crystal	symmetry	system	method	remark	result
Ba3WO6	R-3, No. 148	-	HSE06	-	formation energy -2.70 eV per atom
TlAl3Te5	Cm, No. 8	-	HSEsol	-	formation energy -0.51 eV per atom
Mn9O10	C2/m, No. 12	-	r²SCAN+U	-	volume 11.1 Å³ per atom
TcMnAl2	Fm-3m, No. 225	-	r²SCAN	-	shear modulus 89 GPa; Young's modulus 225 GPa
Er2TiRe2Si3	Cmcm	-	r²SCAN	4f moments left out	magnetic moment 0.00 μB per atom
Cs5MnO4	P-1, No. 2	-	r²SCAN	-	formation energy -1.45 eV per atom
LuWN3	Pna2_1, No. 33	-	r²SCAN	-	theoretical least direct gap 1.73 eV
Lu6MnAs2	P-62m, No. 189	-	r²SCAN	-	formation energy -0.71 eV per atom
Ba2InTaO6	Fm-3m, No. 225	-	an estimate of Eu²⁺'s light (r²SCAN+U ΔSCF and a learned potential's force constants, scaled to measurement)	-	estimated energy of Eu²⁺'s 5d-4f emission 3.15 eV
Sr2NiIrO6	P21/c	-	r²SCAN	-	volume 12.1 Å³ per atom
CdIn2S4	Fd-3m	gap: G0W0, wavelength: 480, thickness: 500	r²SCAN+rVV10 with independent particles and G0W0's gap, where absorption reaches 1 per μm	by direct transitions alone, 0.36 eV above the indirect gap	photon energy at which absorption reaches 1 per μm 2.86 eV
YbCuBi	P6_3mc, No. 186	-	r²SCAN	-	density 10.67 g/cm³; cohesive energy 3.29 eV/atom; states at Fermi level 0.18 per eV per atom
RbCdAs	P4/nmm, No. 129	-	r²SCAN	-	formation energy -0.54 eV per atom
Li9SbAs2	Immm, No. 71	-	HSE06	-	theoretical band gap 1.49 eV
LaAlCO	P4/nmm, No. 129	-	DD-r²SCANH with spin-orbit coupling	-	excess of the least direct gap over the band gap by DD-r2SCANH 0.27 eV
K2MgIrO6	Fm-3m, No. 225	-	PBE	-	volume 12.8 Å³ per atom